First-principles data

As1 Ca1 Cd1 I1 (space group Pmm2) | GGA-PBEsol | lattice constant a: 4.586 Å | b-axis length: 4.877 Å | cell parameter along the c axis: 6.661 Å | calculated density: 3.948 g/cm3 | mean nearest-neighbour distance: 2.745 Å | shortest bond length from Cd to its first coordination sphere: 2.541 Å
H2 Nb1 Sc1 (space group Pmmm), +0.8% [100] uniaxial strain | GGA-PBEsol | mean density of states in a window of roughly ±0.2 eV centred on EF: 0.467 states/eV per atom | E(ε) − E(0): 0.526 meV/atom | uniaxial stress (tension positive): 1.552 GPa
Li2 O6 Ta1 V1 (space group P4/m) | GW (G0W0 from PBE) | calculated E_gap: 1.60 eV
Ag1 F6 Mn1 Rb2 (space group Fm-3m), +1.6% [111] uniaxial strain | GGA-PBEsol | lattice constant a: 8.588 Å | calculated density: 4.697 g/cm3 | mean nearest-neighbour distance: 2.198 Å | shortest bond length from Rb to its first coordination sphere: 3.021 Å | d_max from Rb to its first coordination shell: 3.082 Å | strain averaged over the two transverse directions: -0.591 %
Ba1 Li2 Se2 (space group I4/mmm) | GGA-PBE | reciprocal of the direction-averaged inverse hole effective mass: 0.577 mₑ
t-Se, (0001) in-plane biaxial strain of +1% | PBE+D3(BJ) | E(ε) − E(0): 0.346 meV/atom | mean in-plane stress σ∥ (positive = tensile): 0.289 GPa
ordered Ge1.5Si1.5N4 (space group Pm), +1.5% [100] uniaxial strain | GGA-PBEsol (remark: doubtful) | reciprocal of the direction-averaged inverse hole effective mass: 1.447 mₑ
ordered TiSi0.5Ge0.5 (space group Pmmm) | GGA-PBEsol | volume per atom: 14.8 Å^3/atom
ordered PbZr0.5Ti0.5O3 (space group Amm2) | r²SCAN (remark: doubtful: the result may have an error that comes from the set-up or the analysis) | average electron effective mass: 0.54 mₑ
As2 Te3 (space group C2/m) | RPBE+D3 | volume per atom: 29.8 Å^3/atom [measured: volume = 28.25 Å³/atom (diffraction)]
Cs2 I6 Li1 Sb1 (space group Fm-3m), at p = 6 GPa | GGA-PBEsol (remark: without LO-TO splitting) | maximum zone-center phonon frequency (no LO-TO splitting): 345 1/cm
dhcp Al (space group P63/mmc), started as P63/mmc | GGA-PBE | calculated density: 2.702 g/cm3 | mean nearest-neighbour distance: 2.856 Å | lattice constant a: 2.856 Å | cell parameter along the c axis: 9.389 Å | shortest distance between aluminum and a neighbouring atom: 2.856 Å [measured: Al (phase not stated): density = 2.7 g/cm³ (4.2 K, 99.7% purity)]
Al3 Li1 Ni12 (space group P4/mmm) | PET-OMat-S (machine-learned potential) | single-crystal elastic constant C44: 119.7 GPa | ν_VRH: 0.309 | longitudinal wave speed cL in a polycrystal: 6.050 km s⁻¹ | polycrystalline transverse sound velocity: 3.178 km s⁻¹ | elastic-constant Debye temperature TD: 474.1 K
PbCdSSe (space group P63mc), -1.5% uniaxial strain along [0001] | HSE | calculated smallest valence-to-conduction band gap at the same k-point: 1.933 eV
Cd1 N2 Zr1 (space group R-3m) | GGA-PBE | volume per atom: 13.1 Å^3/atom
ordered W0.5Mo0.5Te2, freestanding sheet, +1.5% in-plane uniaxial strain perpendicular to the shortest lattice vector | HSE06@PBE | CBM depth below vacuum: 3.27 eV
TlAlPAs (space group Pmm2) | GGA-PBEsol (remark: without LO-TO splitting) | maximum zone-center phonon frequency (no LO-TO splitting): 401 1/cm
Cd3HgZn2S6 (space group Cm) | r²SCAN | average electron effective mass: 0.15 mₑ
Cu1 O1 (space group P42/mmc) | r²SCAN | mean density of states in a window of roughly ±0.2 eV centred on EF: 0.552 states/eV per atom | average Fermi velocity: 2.969 10⁵ m/s
S6 Sn1 Ta3 (space group P63/mcm) | GGA-PBE | formation energy from the elements: -1.04 eV/atom
F6 Li1 Ni1 Rb2 (space group Fm-3m) | PBE+U | calculated E_CBM − E_VBM over the mesh k-points only (may exceed the true Eg, taken as 0 if below 0.1 eV): 2.33 eV
ordered Ta0.5Nb0.5C (space group R-3m), (0001) in-plane biaxial strain of -3% | GGA-PBE | volume per atom: 10.8 Å^3/atom
C3 Eu2 Ga2 Mn15 (space group R-3m) | PBE+U | net magnetic moment μ: 0.28 Bohr magnetons per atom
Mn3Ni3GeP2 (space group P-6) | SevenNet-l3i5 (machine-learned potential) | single-crystal elastic constant C44: 71.62 GPa